First-principles data

With PET-OMAD-S (machine-learned potential), we obtain for PbMg4Te2SSe2 [Cm] a Voigt–Reuss–Hill shear modulus of 31.20 GPa, a Young's modulus (Voigt–Reuss–Hill average) of 78.14 GPa, a maximum phonon frequency at Γ (simulation cell) of 247.8 cm^-1, a mixing enthalpy with respect to C2/m PbMg₄S₃Se₂ and C2/m PbMg₄Te₃Se₂ of 24.24 meV atom⁻¹, a ν_VRH of 0.252 and a polycrystalline P-wave velocity of 4.210 km/s.
With PET-MAD-S 1.6 (machine-learned potential), we obtain for MgCd₄ZnSe₆ [P3m1, #156] a bulk modulus K of 50 GPa.
With SevenNet-0 (machine-learned potential), we obtain for TiGa2Al3 [P-4m2] (remark: doubtful: the cell is unstable against strain in DFT) a C44 of 2.59 GPa and a ν_VRH of 0.438.
With r2SCAN, we obtain for gallium antimonate [C2/m, #12] an avg. NN distance at the Ga site (6 neighbors) of 2.005 Å.
With mBEEF, we obtain for Ca₄MgSe₅ [R-3m, #166] a conduction-band effective mass of 0.47 m₀.
Calculations on iron monoaluminide [Imma, #74] with WC yield a magnetic moment of 0.9 μB/atom.
Calculations on K₂AcLaTe₄ [P2/m, #10] with r2SCAN+D3(BJ) yield a volume of 40 Å³/atom.
Calculations on TiCuZnAl [Pmmm, #47] with PBEsol yield a bulk modulus K of 126 GPa.
Calculations on RuSn [P213] with PBEsol yield a volume of 17 Å³/atom.
With HSE06, we obtain for KRbNaBiF₆ [F-43m, #216] (on the lattice of KRbNaInF6) (remark: without LO-TO splitting) an ω_max(Γ) of 544 cm^-1.
Calculations on LaCoIrGe2 [I-4m2] with SevenNet-0 (machine-learned potential) yield a bulk modulus K of 111 GPa.
With HSE06, we obtain for MgBeGe₂P₄ [I-4, #82] (remark: doubtful) a conduction-band effective mass of 0.44 m₀.
Calculations on VPtAl [F-43m, #216] with HSE06 yield a calculated electronic band gap of 0.8 eV.
Calculations on Be2Hg2SeS3 [Pm] with PBEsol (remark: doubtful) yield a mean electronic dielectric constant ε_∞ of 7.822 and a long-wavelength refractive index n_∞ averaged over polarisation directions of 2.797.
With PBEsol, we obtain for SrAu₂MgSn [I-4m2, #119] a bulk resistivity at room temperature of 24 uOhm cm.
With HSE06, we obtain for GaTaO4 [I41md] a calculated electronic band gap of 4.0 eV. In the lab, GaTaO4 (P2/c) shows a band gap of 4.61 eV (powder, diffuse reflectance).
Calculations on Cu₃BiSe₄ [C2/m, #12] with HISS yield a calculated electronic band gap of 0.0 eV.
Calculations on AgAuCuZn [Pmmm, #47] (on the lattice of RhAuCuZn) with PBEsol yield an average distance from each atom to its closest neighbor of 2.611 Å and an avg. NN distance at the Ag site (12 neighbors) of 2.696 Å.
Calculations on ScNbRuFe [F-43m] with MACE-MPA-0 (machine-learned potential) yield a polycrystalline P-wave velocity of 6.120 km/s, an isotropic aggregate V_S of 3.205 km/s and a θ_D^el of 426.6 K.
With HISS, we obtain for SnSbAsO₆ [P312, #149] (remark: without LO-TO splitting) an ω_max(Γ) of 747 cm^-1.
With MGGAC, we obtain for GaAl₃N₄ [C2/m, #12] a calculated electronic band gap of 4.5 eV. Measurements on Al0.75Ga0.25N (alloy, wurtzite, P63mc) find a band gap of 5.25 eV (film, 300 K, deep-UV photoluminescence).
Calculations on Na₂SrGeCl₆ [R3, #146] (on the lattice of Ag2SrGeCl6) with r2SCAN (remark: without LO-TO splitting) yield an ω_max(Γ) of 235 cm^-1.
Calculations on NiZrF₆ [Fm-3m, #225] (+0.75% biaxial strain in the (001) plane) with AM05 yield a maximum site-projected spin moment of 1.705 μB, an elastic strain energy of 1.368 meV atom⁻¹ and an average in-plane stress (tensile positive) of 1.707 GPa.
Calculations on Ti₂NbMo₃N₆ [R3, #146] with PBEsol yield a bulk resistivity at room temperature of 26 uOhm cm.
With PBEsol, we obtain for Mg₂AgInSe₄ [I-42m, #121] (+1.5% biaxial strain in the (100) plane) a lowest Γ-point phonon frequency excluding acoustic modes (imaginary reported as negative) of 43.62 cm^-1.
With r2SCAN-L, we obtain for B2 RhAl [Pm-3m] (-3% biaxial strain in the (110) plane) a N(E) within ~0.2 eV of E_F of 0.313 states/eV per atom, a mean Fermi velocity ⟨v_F⟩ of 5.119 10⁵ m/s, an elastic strain energy of 32.27 meV atom⁻¹ and an average in-plane stress (tensile positive) of -13.68 GPa.
Calculations on Fr₂MnCdBrCl₅ [Cm, #8] with r2SCAN yield a volume of 32 Å³/atom.
Calculations on Sn2ZrSiO6 [R3] with r2SCAN+rVV10 yield a lowest Γ-point phonon frequency excluding acoustic modes (imaginary reported as negative) of 117.3 cm^-1.
With PBEsol, we obtain for YPd [Cmcm, #63] (-2.4% uniaxial strain along [010]) (remark: without LO-TO splitting) an ω_max(Γ) of 184 cm^-1.
Calculations on Au₅In [P-6m2, #187] with PBEsol yield a N(E) within ~0.2 eV of E_F of 0.294 states/eV per atom, a ħω_p (directional average) of 7.520 eV, a bare in-plane plasma frequency ω_p,ab of 7.232 eV, a Drude plasma energy ħω_p along the c axis of 8.067 eV, an orientation-averaged ρλ product of 10.58 10⁻¹⁶ Ω m² and an in-plane ρ_0 × λ (⊥ c) of 10.60 10⁻¹⁶ Ω m².
Calculations on Mg4SnSiO8 [P3m1] with TASK yield a hole conductivity effective mass (directional harmonic mean) of 4.417 m₀.
With PBEsol, we obtain for Co2AlSi2 [P-3m1] (+1.5% biaxial strain in the (10-10) plane) a lowest Γ-point phonon frequency excluding acoustic modes (imaginary reported as negative) of 202.3 cm^-1.